{"formula": "Er3CuSiS7", "sg": "P63", "xc": "r2SCAN", "remark": "without LO-TO splitting", "top zone-centre optical mode [cm-1]": 559}
{"formula": "tin tungstate", "sg": "P21/c", "xc": "r2SCAN", "remark": "without LO-TO splitting", "top zone-centre optical mode [cm-1]": 873, "measured": "SnWO4 (Pnna): highest zone-centre phonon 778 cm⁻¹ (powder, micro-Raman spectroscopy)"}
{"formula": "ordered Mg0.2Cd0.8O", "sg": "I-4", "xc": "r2SCAN", "remark": "without LO-TO splitting", "top zone-centre optical mode [cm-1]": 518}
{"formula": "Sn4TiO10", "sg": "P-1", "xc": "r2SCAN", "remark": "without LO-TO splitting", "top zone-centre optical mode [cm-1]": 770}
{"formula": "AgLaBaO3", "sg": "P21/m", "xc": "r2SCAN", "remark": "without LO-TO splitting", "top zone-centre optical mode [cm-1]": 559}
{"formula": "calcium iodide", "sg": "P-3m1", "xc": "r²SCAN+rVV10", "remark": "without LO-TO splitting", "top zone-centre optical mode [cm-1]": 208}
{"formula": "Fe2SrOS2", "sg": "Pmmn", "xc": "r2SCAN", "remark": "without LO-TO splitting", "top zone-centre optical mode [cm-1]": 644}
{"formula": "PbAl2Si2O8", "sg": "C2/c", "xc": "r2SCAN", "remark": "without LO-TO splitting", "top zone-centre optical mode [cm-1]": 1106}